First-principles data

Formula & Symmetry & System & lab value & Functional & Result \\
\hline
platinum rhodium oxide (Pt3RhO5) & P2/m & - & - & r2SCAN & largest atomic moment 0.22 μB; magnetisation 0.00 T; size of the spin polarisation at Fermi level 3 %; lead of parallel spins over the best other order -7 meV per magnetic atom \\
cadmium beryllium oxide (Cd2BeO3) & Pca2_1 & - & - & r2SCAN & formation energy -1.80 eV per atom \\
calcium cobalt palladium silicide (Ca2CoPd2Si) & C2/m & (0 0 1)-oriented surface, non-spin-polarized & - & PBEsol & work function 2.73 eV \\
TaO & Pm-3m & - & TaO (Fm-3m): volume 10.50 Å³/atom (diffraction) & r²SCAN+rVV10 & volume 12.3 Å³ per atom \\